Calculated properties

DFT-PBE gives tetragonal PbTiO3 in P4mm (+0.5% biaxial strain in the (001) plane) a volume of 14.0 Å³/atom. Experimentally, unstrained PbTiO3 (P4mm) has a volume of 12.68 Å³/atom (298 K, diffraction).